* PtAu, thin (110)-oriented layer, approximately 12 Å thick, {100} in cubic notation: DFT-PBE calculated energy band gap 0.00 eV
* Zr2SiGe (Pmn21), Ga substituting for Si, 25% Ga: DFT-PBEsol a 3.818 Å, lattice parameter b 7.037 Å, unit-cell parameter c 5.346 Å, mean dopant-site bond length (CN = 9) 2.764 Å, ΔV/V (per-atom volumes) 0.891 %
* Ba<sub>2</sub>SnO<sub>4</sub> (I4/mmm), (001)-oriented surface, slab thickness = 13.4 Å: DFT-PBE electron affinity (EA) 1.40 eV
* Cd<sub>4</sub>SeS<sub>3</sub> (P-43m): DFT-PBEsol mass density 5.059 g/cc, mean NN distance 2.544 Å, a 5.897 Å, average distance between Se and its 4 nearest neighbours 2.615 Å, average distance between S and its 4 nearest neighbours 2.534 Å
* LaAuAl<sub>3</sub> (I4mm), In<sub>Al</sub> center (4-fold site), substituted fraction x = 1/15: DFT-PBEsol energy of substitution 0.36 eV
* HCu<sub>2</sub>PO<sub>5</sub> (Pnnm), N<sub>O</sub> center (site 2 of 4), substituted fraction x = 1/20: DFT-r2SCAN (remark: doubtful: it includes the strain energy of another functional's geometry) energy of substitution 4.26 eV
* ZrPI, Te<sub>I</sub> center in a sheet, x_Te = 6.25%: DFT-r2SCAN (remark: doubtful) WF 6.68 eV
* TiTa<sub>2</sub> (P-3m1), (0001)-oriented surface, slab thickness = 8.5 Å: SevenNet-0 (machine-learned potential) surface energy σ 2.66 J m⁻²
* TaNbC2 (P-6m2), O substituting for C (next to 3 Nb and 2 Ta), 1 in 16: DFT-PBE a 3.707 Å, unit-cell parameter c 4.435 Å, mean dopant-site bond length (CN = 5) 2.224 Å, ΔV/V (per-atom volumes) -0.026 %
* α-CaAlF<sub>5</sub> (C2/c), V<sub>F</sub><sup>0</sup> center (site 1 of 3), cell size N<sub>atoms</sub> = 28: DFT-PBE average outward breathing displacement of the defect's nearest neighbours -0.048 Å, maximum host-atom displacement 0.065 Å
* Li<sub>5</sub>Cl<sub>4</sub>Br (I4/mmm), V<sub>Li</sub><sup>0</sup> center (next to 6 Cl), cell size N<sub>atoms</sub> = 50: DFT-PBEsol average outward breathing displacement of the defect's nearest neighbours 0.102 Å, maximum host-atom displacement 0.125 Å
* AgInTe<sub>2</sub> chalcopyrite: PET-OMat-S (machine-learned potential) compression modulus 36 GPa; vs experiment: bulk modulus = 29.6 GPa (chalcopyrite)
* KMnAs (P4/nmm), V<sub>K</sub><sup>0</sup> center, cell size N<sub>atoms</sub> = 24: DFT-PBEsol average outward breathing displacement of the defect's nearest neighbours -0.028 Å, maximum host-atom displacement 0.126 Å
* ZrTi<sub>2</sub>N<sub>2</sub>O (I4mm), (110)-oriented surface, slab thickness = 10.9 Å: DFT-PBEsol average DOS within approximately ±0.2 eV of the Fermi level 0.422 states/eV per atom
* In<sub>2</sub>TeSe (Cm): PET-MAD-S 1.6+D3(BJ) (machine-learned potential) formation enthalpy -0.56 eV atom⁻¹
* Cs4Sn3PbI12 (Im-3m): DFT-PBEsol formation enthalpy -1.12 eV atom⁻¹
* CdZnSe<sub>2</sub> (P3m1), (11-20)-oriented surface, slab thickness = 10.3 Å: Stillinger-Weber (force field) surface energy σ 0.83 J m⁻²
* Nb2VCN2 (I4/mmm), neutral Nb-on-V antisite, 30-atom cell: DFT-r2SCAN average outward breathing displacement of the defect's nearest neighbours 0.043 Å, maximum host-atom displacement 0.054 Å
* rock-salt SnSe (Fm-3m), (001) surface, 15.0 Å film: DFT-r2SCAN electron affinity (EA) 3.77 eV; vs experiment: SnSe (orthorhombic (GeS-type, Pnma)): electron affinity = 4.03 eV ((100) face, photoemission plus optical absorption)
* CrSbS<sub>3</sub> (P3m1), 2D sheet, layer number N = 1: DFT (LDA) magnetic moment per atom 0.60 Bohr magnetons per atom
* BaNiS<sub>2</sub> (P4/nmm), (100)-oriented surface, slab thickness = 8.7 Å: DFT-PBE (remark: doubtful: it includes the strain energy of another functional's geometry) surface energy σ 0.57 J m⁻²
* AlAs, (110)-oriented surface, slab thickness = 4.0 Å: WC calculated smallest valence-to-conduction band gap at the same k-point 2.129 eV; vs experiment: bulk AlAs (zincblende, F-43m): smallest direct gap = 3.14 eV (300 K, transmission)
* HfTiO4 (P21/m), neutral Ti vacancy, 24-atom cell, from the pure elements: DFT-PBEsol formation energy E<sub>f</sub> 14.31 eV
* C14 HfAl2 (P63/mmc), (10-10) surface, 4.5 Å film: DFT-PBEsol average DOS within approximately ±0.2 eV of the Fermi level 0.804 states/eV per atom
* CoNiB<sub>2</sub> (Amm2), (010)-oriented surface, slab thickness = 8.6 Å: DFT-PBE average DOS within approximately ±0.2 eV of the Fermi level 0.513 states/eV per atom
* CdMnSSe (R3m), V<sub>Se</sub><sup>0</sup> center, 32-atom simulation cell, with respect to the elemental phases: PET-OMat-S (machine-learned potential) formation energy E<sub>f</sub> 2.04 eV
* hexagonal GeO<sub>2</sub>, (0001)-oriented surface, slab thickness = 5.7 Å: DFT-PBEsol surface energy σ 1.73 J m⁻²
* SnSi<sub>5</sub>C<sub>4</sub>Ge<sub>2</sub> (P3m1), As<sub>C</sub> center (site 4 of 4), substituted fraction x = 1/12: DFT (LDA) (remark: doubtful: it includes the strain energy of another functional's geometry) energy of substitution 0.24 eV
* InGa<sub>2</sub>Al<sub>2</sub>Sb<sub>5</sub> (Cm), Sb<sub>Ga</sub><sup>0</sup> center (site 1 of 2), 30-atom simulation cell, with respect to the elemental phases: DFT (LDA) (remark: doubtful: it includes the strain energy of another functional's geometry) formation energy E<sub>f</sub> 1.59 eV
* CrFeTe<sub>2</sub> (P3m1): DFT-PBE a 4.090 Å, unit-cell parameter c 16.56 Å
* SnSi<sub>2</sub>GeO<sub>8</sub> (P-1): rigid-ion Morse (force field) v<sub>t</sub> (polycrystal) 5.009 km s⁻¹, elastic Debye temperature θ<sub>D</sub> 786.3 K
* Pd, (111)-oriented surface, slab thickness = 17.9 Å: RPBE (remark: doubtful: it includes the strain energy of another functional's geometry) surface energy σ 1.09 J m⁻²; vs experiment: Pd (fcc, Fm-3m): mean surface energy = 2.1 J/m²